{"formula": "CuAu3Fe", "sg": "C2/c, no. 15", "xc": "HSE", "DOS within ~0.2 eV of E_F [states/eV per atom]": 0.300, "spin polarization near the Fermi level [%]": -25.57, "largest atomic spin magnetic moment [Bohr magnetons]": 3.491}
{"formula": "GaZnCu2Te4", "sg": "I-4, no. 82", "case": "-0.5% uniaxial strain along [100]", "xc": "HSE", "DOS within ~0.2 eV of E_F [states/eV per atom]": 0.397, "strain energy [meV/atom]": 0.057, "uniaxial stress (tension positive) [GPa]": -0.196}
{"formula": "MoHfSnS6", "sg": "P3m1, no. 156", "case": "at 4 GPa", "xc": "r2SCAN+rVV10", "DOS within ~0.2 eV of E_F [states/eV per atom]": 0.182}
{"formula": "BiIn", "sg": "P4/nmm, no. 129", "case": "+2.4% biaxial strain in the (110) plane", "xc": "r²SCAN", "remark": "doubtful: the k-mesh, or the interpolation on it, may be too coarse", "DOS within ~0.2 eV of E_F [states/eV per atom]": 0.238, "average band velocity magnitude at E_F [10⁵ m/s]": 5.603}
{"formula": "IrCu5", "sg": "R32", "xc": "LDA", "DOS within ~0.2 eV of E_F [states/eV per atom]": 0.468}
{"formula": "Sc4Sb2PSe", "sg": "P4/mmm", "xc": "HISS", "DOS within ~0.2 eV of E_F [states/eV per atom]": 0.207, "G_H [GPa]": 55.99, "E_Hill [GPa]": 137.8, "stiffness matrix element C11 [GPa]": 192.0, "stiffness matrix element C12 [GPa]": 29.95, "stiffness matrix element C13 [GPa]": 32.77}
{"formula": "TaNbSn4", "sg": "I422", "case": "+3% biaxial strain in the (110) plane", "xc": "r2SCAN+SOC", "DOS within ~0.2 eV of E_F [states/eV per atom]": 0.584}
{"formula": "TaFePb2O6", "sg": "P4/mmm, no. 123", "case": "-2.4% biaxial strain in the (110) plane", "experimental value": "unstrained TaFePb2O6 (alloy, R3m): ordered moment = 3.08 μB (for Fe, 10 K, neutron powder diffraction)", "xc": "OFR2", "remark": "not the ground state", "DOS within ~0.2 eV of E_F [states/eV per atom]": 0.296, "spin polarization near the Fermi level [%]": -45.79, "largest atomic spin magnetic moment [Bohr magnetons]": 3.396}